Calculations on P4ON6 (Pnnm) with HSE06 yield a calculated band gap of 6.04 eV. With HSE06, we obtain for MnTa2O6 (P42/mnm) a calculated band gap of 3.12 eV. With HSE06, we obtain for NiAs-type BaO (P63/mmc) a calculated band gap of 3.80 eV. In the lab, BaO (rocksalt, Fm-3m) shows a band gap of 4.0 eV. Calculations on Cu2CdSiSe4 (#31) with HSE06+D3 yield a calculated band gap of 1.75 eV. Calculations on thallium beryllium chloride (Tl2BeCl4) (#11) with HSE06 yield a calculated band gap of 4.57 eV. With HSE06, we obtain for Ag4CdGe2S7 (#9) a calculated band gap of 1.89 eV. Calculations on ordered LaI1.5Cl1.5 (#174) with QSGW yield a calculated band gap of 5.36 eV. With HSE06, we obtain for ordered Mg0.75Hg0.25O (#31) a calculated band gap of 2.57 eV. Calculations on neodymium europium sulfide (Nd2EuS4) (#122) with HSE06 (remark: 4f levels left out) yield a calculated band gap of 1.59 eV. Calculations on Sc2GeTe4 (#12) with HSE06 yield a calculated band gap of 0.84 eV. Calculations on chalcopyrite magnesium silicon phosphide (#122) with an optimally tuned hybrid yield a calculated band gap of 2.19 eV. Experiment gives MgSiP2 (I-42d) a band gap of 2.2 eV. Calculations on Bi2O2(SO3) (#1) with HSE06 yield a calculated band gap of 3.22 eV. Calculations on ordered Mg0.75Zn0.25Te (#215) with DD-r2SCANH with spin-orbit coupling yield a calculated band gap of 3.08 eV. Calculations on Ge5Te6 (#148) with HSE06 yield a calculated band gap of 0.50 eV. Calculations on barium zinc nitride (Ba2ZnN2) (#139) with HSE06 yield a calculated band gap of 1.23 eV. Calculations on Sc5NCl8 (#12) with r2SCAN yield a calculated band gap of 0.00 eV. With r2SCAN, we obtain for MnAlSi (I4mm) a calculated band gap of 0.87 eV. With HSE06, we obtain for magnesium mercury selenide (MgHg2Se3) (#9) a calculated band gap of 1.00 eV. Calculations on CdAlSbSe (R3m) with r2SCANh yield a calculated band gap of 1.38 eV. With r2SCAN+U, we obtain for potassium copper oxide (KCuO) (#139) a calculated band gap of 1.97 eV. With r2SCAN+rVV10, we obtain for 2H-silicon carbide a calculated band gap of 2.60 eV. In the lab, it shows a band gap of 3.3 eV (2H, 298 K, indirect, approximate). Calculations on Er2SiBr2 (#164) with HSE06+D3 (remark: 4f levels left out) yield a calculated band gap of 0.19 eV. With r2SCAN, we obtain for BiMg2O4 (C2/m) a calculated band gap of 0.00 eV. With HSE06, we obtain for Bi3B5O12 (#62) a calculated band gap of 4.78 eV. Calculations on thallium manganese fluoride (Tl3Mn2F7) (#139) with r2SCAN yield a calculated band gap of 2.21 eV. With TASK, we obtain for calcium aluminum arsenide (CaAl2As2) (#166) a calculated band gap of 0.97 eV. Calculations on holmium titanium tantalum oxide (HoTiTaO6) (#14) with r2SCANh (remark: 4f levels left out) yield a calculated band gap of 4.87 eV. With HSE06, we obtain for thallium copper zirconium telluride (TlCuZrTe3) (#63) a calculated band gap of 0.31 eV. With r2SCAN, we obtain for lanthanum manganese iron silicide (La2Mn3FeSi4) (#115) a calculated band gap of 0.00 eV. With DD-RSH-CAM, we obtain for AlSiCN (#156) a calculated band gap of 4.97 eV. With HSE06, we obtain for ordered ZnSe0.75S0.25 (#215) a calculated band gap of 2.50 eV. Calculations on hexagonal dysprosium indate with HSE06 (remark: 4f levels left out) yield a calculated band gap of 3.54 eV.